Computed values

When a sheet of In2Te5 in Cmc21 (1 layer) is calculated with r²SCAN+D4 (remark: doubtful: it includes the strain energy of another functional's geometry), the formation energy is -0.24 eV per atom. We ran SCAN on a neutral silver-site vacancy (VAg) in chalcopyrite AgGaS2 (32-atom supercell) (remark: doubtful: the moment doesn't fit the electron count, so bands are partly filled on this k-mesh) and found that its calculated widest gap near the Fermi level is 1.626 eV and its calculated gap between filled and empty levels is 0.000 eV. Measurements on undoped AgGaS2 (chalcopyrite, I-42d) find a band gap of 2.7 eV (298 K). We ran TPSS on orthorhombic W2MoN3 in Amm2 (+1% in-plane biaxial strain, (001)-oriented (hexagonal parent {10-10})) and found that its density of states within about 0.4 eV of the Fermi level is 0.552 states/eV per atom. When rhombohedral Mg2SnGeO6 in R3 is calculated with HSE06, the calculated widest gap near the Fermi level is 4.212 eV and the calculated gap between filled and empty levels is 4.212 eV. We ran SevenNet-0 (machine-learned potential) on a neutral cadmium antisite on the zinc site (CdZn) in tetragonal Mg2CdZnO4 in P4/mmm (32-atom supercell, referenced to the pure elements) and found that its formation energy is 0.64 eV. When Nb3Cd in Pm-3n is calculated with PBEsol, the formation energy is 0.17 eV per atom. We ran WC on Fe substituting for Mg (site 2 of 2) in Mg3CdO4 in P4/mmm (under -2% of biaxial strain in the (001) plane, 1 in 12) and found that its net spin moment of the cell is 4.03 μB and its largest spin moment on one atom is 3.527 μB. We ran rSCAN on a neutral sulfur-site vacancy (VS) in a sheet of WSSe (36-atom supercell, referenced to the pure elements) (remark: doubtful: it includes the strain energy of another functional's geometry) and found that its formation energy is 3.13 eV. When tetragonal In4SbAsP2 in P-42m is calculated with PBE (remark: doubtful), the shear modulus (Hill average) is 21.54 GPa, the Young's modulus (Hill average) is 56.39 GPa, the Poisson's ratio (Hill average) is 0.309, the Vickers hardness (empirical estimate) is 3.253 GPa, the longitudinal speed of sound in a polycrystal is 3.935 km/s and the transverse speed of sound in a polycrystal is 2.069 km/s. When cubic B4P3N in P-43m is calculated with PBE, the formation energy is -0.28 eV per atom. When the (001) surface of WCr2Si6 in C222 (19.2 Å film) is calculated with PBEsol (remark: doubtful), the mean distance to the nearest neighbour is 2.444 Å, the distance between the film's outermost nuclei is 17.29 Å and the shortest distance between two atoms is 2.342 Å. When rock-salt HfN in Fm-3m is calculated with optB88-vdW, the volume is 11.6 Å³ per atom. Experiment gives it a volume of 11.53 Å³/atom (diffraction). When the cubic ZrPtSi (110) surface in F-43m (10.8 Å slab) is calculated with PBE, the ionization energy is 3.86 eV. When the orthorhombic TaNbWC3 (010) surface in Imm2 (6.7 Å slab) is calculated with PBE, the density of states within about 0.2 eV of the Fermi level is 0.492 states/eV per atom. When the orthorhombic RhGe (001) surface (6.5 Å slab) is calculated with PBE, the work function is 4.64 eV. When Bi2S2ICl in Pmn21 is calculated with PBE+D3(BJ), the hole mass (harmonic mean over directions) is 0.856 m_e and the energy of mixing from BiSCl and BiSI in the Pnma structure is 6.973 meV/atom. When the orthorhombic HfTaSi (010) surface in Pnma (7.2 Å slab) is calculated with PBEsol, the mean distance to the nearest neighbour is 2.616 Å, the distance between the film's outermost nuclei is 5.418 Å and the shortest distance between two atoms is 2.578 Å. We ran r²SCAN on a slab cut parallel to the (010) plane of CoCuSi2 (thickness: approx. 11 Å, indexing: ordered cell, substitution: Ag for outermost Cu) and found that its work function is 3.54 eV. When the (110) surface of LiI in Fm-3m (12.8 Å film) is calculated with r²SCAN+D3(BJ) (remark: doubtful: it includes the strain energy of another functional's geometry), the surface energy is 0.32 J/m². We ran SevenNet-l3i5+D3(BJ) (machine-learned potential) on the rhombohedral ordered Ga0.8Al0.2Sb (11-20) surface in R3m (8.8 Å slab) and found that its surface energy is 0.64 J/m². We ran PET-OMat-S (machine-learned potential) on NbCu in P63/mmc and found that its volume is 16.7 Å³ per atom. We ran MACE-MPA-0 (machine-learned potential) on the (100) surface of KIn4 in I4/mmm (4.9 Å film) and found that its surface energy is 0.37 J/m². When monoclinic CoNi3Si4 in Pm is calculated with AM05, the density of states within about 0.4 eV of the Fermi level is 0.289 states/eV per atom. We ran PBE on Sc substituting for Zr in tetragonal ZrOS in P4/nmm (1 in 8) (remark: doubtful: it includes the strain energy of another functional's geometry) and found that its substitution energy is 0.91 eV. We ran RPBE on orthorhombic Cd3ZnTe2Se2 in Cmm2 (remark: doubtful: it includes the strain energy of another functional's geometry) and found that its formation energy is -0.55 eV per atom. When rhombohedral AuAg3 in R-3m is calculated with PBE, the density of states within about 0.2 eV of the Fermi level is 0.268 states/eV per atom and the mean Fermi velocity is 13.05 10⁵ m/s. We ran LDA on the tetragonal Sc2Ni2Sn (100) surface in P4/mbm (7.0 Å slab) and found that its surface energy is 1.96 J/m². We ran PBE on monoclinic ordered Sn0.75Si0.25O2 in P2 (remark: doubtful) and found that its hole mass (harmonic mean over directions) is 2.242 m_e. We ran PBE on a titanium atom occupying a manganese lattice site (TiMn) in orthorhombic MnNbO4 in Cmmm (1 in every 4 substituted) (remark: not the ground state) and found that its lattice constant a is 6.575 Å, its lattice constant b is 6.896 Å, its lattice constant c is 3.033 Å, its mean distance from the doped site to its 4 nearest neighbours is 1.955 Å and its change in volume per atom is -1.541 %. When the monoclinic TiSiN2O (010) surface in Cc (11.6 Å slab) is calculated with HSE06, the calculated band gap is 3.06 eV. We ran PET-OMat-S (machine-learned potential) on a neutral native aluminum interstitial (Al_i) in tetragonal GaAl6Sb7 in I-4m2 (28-atom supercell, referenced to the pure elements) and found that its formation energy is 1.76 eV. We ran PBE+D3(BJ) on In2BAs3 in P3m1 (remark: doubtful: it includes the strain energy of another functional's geometry) and found that its formation energy is 0.21 eV per atom.